Simulation summary

* BaCa2La (P4/mmm): HSE06 (remark: doubtful: it includes the strain energy of another functional's geometry) formation enthalpy 0.08 eV per atom
* ordered MoTa0.5Nb0.5C2 (#47): r2SCAN formation enthalpy -0.31 eV per atom
* Ba2NiAuAs2 (#187): PBEsol formation enthalpy -0.80 eV per atom
* silicon dioxide (#9): PBEsol formation enthalpy -2.85 eV per atom; vs experimental value: formation enthalpy -907.4 kJ/mol (298.15 K, assessed thermochemical data)
* Sc3AlN (#194): PBEsol formation enthalpy -1.04 eV per atom
* BaZn4Ge2Si (#123): PBEsol+D3(BJ) (remark: doubtful: it includes the strain energy of another functional's geometry) formation enthalpy -0.25 eV per atom
* Ni2SeO (#69): TM formation enthalpy -0.25 eV per atom
* MgScZr2C (#123): SCAN formation enthalpy -0.43 eV per atom
* Au2Ag3 (#166): MS0 formation enthalpy -0.05 eV per atom
* In6As5N (#157): r2SCAN formation enthalpy -0.28 eV per atom
* Mo2Al3 (#43): SOGGA (remark: doubtful: it includes the strain energy of another functional's geometry) formation enthalpy -0.09 eV per atom
* ordered AlSe0.5S0.5 (#160): PBEsol+D3 formation enthalpy -0.82 eV per atom
* ordered CuGe0.5Si0.5As2 (#121): r2SCAN+SOC (remark: doubtful: it includes the strain energy of another functional's geometry) formation enthalpy -0.06 eV per atom
* ordered WS1.5Se0.5 (#44): PET-OMAD-S (machine-learned potential) formation enthalpy -0.61 eV per atom
* Li5HF4 (#166): r2SCAN formation enthalpy -2.63 eV per atom
* BaS2O6 (R3): PBEsol+D3(BJ) formation enthalpy -1.92 eV per atom